La2MgO4 in Cmce
functional: DFT (LDA)
low-frequency dielectric constant: 34.5

BiF6NaRb2 in P2_1/c
functional: DFT-r2SCAN
low-frequency dielectric constant: 9.0

NaNb3O8 in Cm
functional: DFT-r2SCAN
low-frequency dielectric constant: 45.8

NaCaF3 in R3c
functional: r2SCAN+rVV10
low-frequency dielectric constant: 5.3

alpha-AlNaO2
functional: DFT-r2SCAN
low-frequency dielectric constant: 8.0

KMgP in P4/nmm
functional: r2SCAN+rVV10
low-frequency dielectric constant: 10.0

BiCa2Te4Tl in Cmmm
functional: r2SCAN+rVV10
low-frequency dielectric constant: 44.1

Cs3O8Ta in I-42m
functional: DFT-r2SCAN
low-frequency dielectric constant: 8.0

B3F12K2Na in P2_13
functional: r2SCAN+rVV10
low-frequency dielectric constant: 4.2

GaMoO4 in C2/m
functional: r2SCAN+rVV10
low-frequency dielectric constant: 41.5

AcCClN2 in P2_1/m
functional: DFT-r2SCAN
low-frequency dielectric constant: 11.9

RbLiPb2Te3 in R3m
functional: DFT-r2SCAN
low-frequency dielectric constant: 25.4

wurtzite AsGa
functional: DFT-HSE06
low-frequency dielectric constant: 12.4
expt.: AsGa (F-43m): static permittivity 12.9 (4 K, infrared optical data)

BH4K in R3m
functional: DFT-r2SCAN
low-frequency dielectric constant: 3.8

TlAsTe2 in R-3m
functional: r2SCAN+rVV10
low-frequency dielectric constant: 438.0

rhombohedral AsF6Na
functional: DFT-r2SCAN
low-frequency dielectric constant: 3.5

KPZn in P6_3/mmc
functional: r2SCAN+rVV10
low-frequency dielectric constant: 10.1

MgS3 in Fdd2
functional: DFT-r2SCAN
low-frequency dielectric constant: 9.6

Cl4ORbTa in P4
functional: r2SCAN+rVV10
low-frequency dielectric constant: 8.1

O5P2 in Fdd2
functional: DFT-HSE06
low-frequency dielectric constant: 4.5

AgCO2 in P2_1/c
functional: r2SCAN+rVV10
low-frequency dielectric constant: 7.8

AgGaGeSe4 in I-4
functional: r2SCAN+rVV10
low-frequency dielectric constant: 9.9

BaLa2MgO5 in I4/mcm
functional: DFT-r2SCAN
low-frequency dielectric constant: 31.5

CuHfS3Tl in Cmcm
functional: r2SCAN+rVV10
low-frequency dielectric constant: 31.8

Li3Na5Nb8O24 in R3
functional: DFT-r2SCAN
low-frequency dielectric constant: 36.3

MgSnF6 in R-3
functional: r2SCAN+rVV10
low-frequency dielectric constant: 5.0

Bi2TeSeS in R3m
functional: r2SCAN+rVV10
low-frequency dielectric constant: 63.4

NOP in Pna2_1
functional: DFT-HSE06
low-frequency dielectric constant: 6.0

matlockite (PbClF) in P4/nmm
functional: DFT-HSE06
low-frequency dielectric constant: 78.5

LiPt2S3 in P6_3mc
functional: r2SCAN+rVV10
low-frequency dielectric constant: 17.6

BeMoO4 in I-4
functional: DFT-r2SCAN
low-frequency dielectric constant: 4.5

RbBiO2 in C2/c
functional: DFT-r2SCAN
low-frequency dielectric constant: 11.6